DFT results

* MgTiCdGa [Pmmm], in the MgTiZnGa lattice: rMS-RPBEl calculated band gap 0.00 eV
* strontium orthostannate (Sr2SnO4) [Cmce]: B3PW91 calculated band gap 4.87 eV; vs observed: optical gap = 4.6 eV (roughly, at an unstated temperature, by optical absorption)
* strontium thioaluminate (SrAl2S4) [I422]: hybrid DFT (HSE06) calculated band gap 4.97 eV
* Mn2Fe5Co [P4mm]: PBEsol+DMFT calculated band gap 0.00 eV
* Mg2Sc2Pt3 [R-3m], under biaxial strain of -3% in the (0001) plane: SCAN+rVV10 calculated band gap 0.00 eV
* Hf3Au3Zn3Al2Ga [P-1]: hybrid DFT (HSE06) calculated band gap 0.00 eV
* In5AlN4P2 [P3m1]: WC calculated band gap 0.00 eV
* PtTe2 [P-3m1], +1% biaxial strain in the (0001) plane: hybrid DFT (HSE06) calculated band gap 0.00 eV; vs observed: PtTe2 (1T monolayer, P-3m1): band gap = 0.51 eV (monolayer, film, scanning tunneling spectroscopy)
* Ta2PtAl3 [R-3m]: r²SCAN+SOC calculated band gap 0.00 eV
* HfZr2O [C2], at a pressure of 12 GPa: optB88-vdW calculated band gap 0.00 eV
* C5H12O4 [I-4]: PBEsol+D3(BJ) calculated band gap 5.07 eV
* CuPS3 [P4_2/mnm], at a pressure of 4 GPa: hybrid DFT (HSE06) calculated band gap 2.21 eV; vs observed: CuPS3 (P42/mnm) at ambient pressure: band gap = 2.2 eV (298 K, UV-vis diffuse reflectance)
* BaRh2O6 [P-31m]: hybrid DFT (HSE06) calculated band gap 0.00 eV
* Fe2Ir [Cmcm]: DFT (r2SCAN) (remark: not the ground state) calculated band gap 0.00 eV
* C4H12F4O2Se2Sn2 [P-1], -2.4% uniaxial strain along [100]: HSE06+D3 calculated band gap 4.77 eV
* AgNaIn2Te4 [Amm2]: B3PW91 calculated band gap 1.26 eV
* C7H10N2O2 [P-1], at 6 GPa: HSE06+D3(BJ) calculated band gap 5.54 eV
* Na2ThSb2 [P-3m1]: DFT (r2SCAN) calculated band gap 1.20 eV
* CrCoCuIn [P4/nmm]: PBEsol+DMFT calculated band gap 0.00 eV
* Na2La2SbCl5 [I4/mmm], at a pressure of 1 GPa: TASK calculated band gap 0.71 eV
* TaMnPtRh [I-4m2]: DFT (r2SCAN) calculated band gap 0.00 eV
* KCdFBrCl [Pm], Pm-ordered, unlike-pair fraction 57%: AM05 calculated band gap 3.55 eV
* LaMnIn5 [P4/mmm], under biaxial strain of +0.5% in the (100) plane: rMS-RPBEl calculated band gap 0.00 eV
* W5Te8 [C2/m]: LAK calculated band gap 0.00 eV